DFT results

| formula | space group | system | theory | remark | result | experiment |
|---|---|---|---|---|---|---|
| MoSeTe | No. 11 | sheet, 1 layer | PBE+D3(BJ) | - | average nearest-neighbor distance 2.608 Å; out-of-plane distance between the outermost atoms 3.736 Å; lattice parameter a 3.246 Å; b-axis length 6.290 Å | - |
| Cu2Y4NaKS8 | No. 38 | - | DFT (PBE) | doubtful: it includes the strain energy of another functional's geometry | mixing energy relative to KY2CuS4 and NaY2CuS4 in the Cmcm structure 1.924 meV/atom | - |
| HgZn7S6Se2 | Cm | - | PBE0+D4 | - | calculated widest band gap in the vicinity of the Fermi level 2.941 eV; calculated ε(lowest unoccupied) − ε(highest occupied) 2.941 eV | - |
| WTa | - | (100) film, about 8 Å thick, with Nb for the outermost Ta | DFT (LDA) | - | E_vac − EF 3.5 eV | - |
| LaCrGe3 | P63/mmc | - | SevenNet-0 (machine-learned potential) | - | E_form -0.5 eV per atom | - |
| InScYN3 | No. 156 | point defect Sn_Sc, 1 in 4 | SCAN | doubtful: it includes the strain energy of another functional's geometry | substitution energy E_sub 5.7 eV | - |
| MoSi2 | - | (001) film, about 8 Å thick | rev-vdW-DF2 | - | density of states within about 0.2 eV of the Fermi energy 0.519 states/eV per atom | - |
| fcc Ni | - | - | MACE-MPA-0 (machine-learned potential) | - | bulk modulus 216 GPa | bulk modulus 190 GPa (polycrystal, 300 K) |
| AlInAsSb | No. 6 | - | DFT (PBE) | - | average distance between In and its 4 nearest neighbours 2.757 Å | - |
| ScSbSeTe2 | - | point defect Pb_Sb in a sheet, 1 in 7 | r2SCAN+rVV10 | doubtful: it includes the strain energy of another functional's geometry | substitution energy E_sub -0.8 eV | - |
| ordered PbSe0.5Te0.5(11-20) surface | No. 166 | 4.4 Å film | DFT (LDA) | - | average nearest-neighbor distance 2.838 Å; film thickness (nucleus to nucleus) 2.238 Å; minimum nearest-neighbour distance 2.789 Å | - |
| TiMgN2 | No. 62 | - | DFT (r2SCAN) | - | calculated energy band gap 0.9 eV | - |
| AlTaO4 | P2/c | (001) surface, 7.3 Å film | DFT (PBEsol) | - | ionization potential 6.7 eV | - |
| hexagonal WSi2 | P6422 | (0001) surface, 11.1 Å film | rVV10 | - | E_vac − EF 4.5 eV | WSi2 (I4/mmm): work function 4.7 eV (approximate mid-value of reported values) |
| ScZnAlO4 | R3m | In substituting for Zn, under -3% of biaxial strain in the (0001) plane (on the ordered crystal's own axes), 1 in 4 | DFT (r2SCAN) | doubtful | total spin magnetic moment of the cell 0.124 μ_B; maximum local spin moment 0.012 μ_B | - |
| ordered TiSi0.75Ge0.25 | No. 10 | neutral point defect V_Si (site 2 of 3), 32-atom cell, from the pure elements | PET-OMat-S (machine-learned potential) | - | E_f 2.0 eV | - |
| PtPdSi2 | Pmn21 | - | DFT (PBE) | - | density of states within about 0.2 eV of the Fermi energy 0.253 states/eV per atom | - |
| Pb2Au4As3Sb | No. 8 | - | DFT (PBE) | - | atomic volume 28 Å³/atom | - |
| α-cristobalite SiO2 | - | point defect Sb_Si, 25% Sb | HSE06@PBE | - | calculated widest band gap in the vicinity of the Fermi level 3.350 eV; calculated ε(lowest unoccupied) − ε(highest occupied) 1.568 eV; total spin magnetic moment of the cell 1 μ_B; maximum local spin moment 0.183 μ_B | undoped SiO2 (phase not stated): band gap 9.0 eV (300 K) |
| Cd4CaSr3Br16 | - | sheet | DFT (PBE) | - | average nearest-neighbor distance 2.864 Å; out-of-plane distance between the outermost atoms 3.263 Å; lattice parameter a 14.79 Å; b-axis length 17.11 Å; average distance between Ca and its 6 nearest neighbours 2.928 Å; average distance between Sr and its 6 nearest neighbours 3.056 Å | - |
| NiSi | No. 59 | point defect Zn_Ni, under +0.75% of biaxial strain in the (001) plane, 6.25% Zn | DFT (PBE) | - | lattice parameter a 3.055 Å; b-axis length 3.296 Å; lattice parameter c 4.729 Å; average of the 10 shortest interatomic distances from the doping site 2.559 Å; ΔV_atom/V_atom 0.619 % | - |
| Fe6Al2C | P4/mmm | Mn substituting for Fe (14-fold site), 1 in 24 | DFT (r2SCAN) | - | density of states within about 0.4 eV of the Fermi energy 0.669 states/eV per atom; degree of spin polarisation around EF -37.20 %; total spin magnetic moment of the cell 54.25 μ_B; maximum local spin moment 2.700 μ_B | - |
| ordered Al1.5In0.5O3 | No. 146 | - | DFT (LDA) | - | orientationally averaged electronic relative permittivity εr,∞ 3.638; directionally averaged long-wavelength refractive index 1.907; linear birefringence (e-ray index minus o-ray index) -0.028 | - |
| rhombohedral Bi | No. 166 | - | SevenNet-0 (machine-learned potential) | - | atomic volume 36 Å³/atom | volume 35.38 Å³/atom (diffraction) |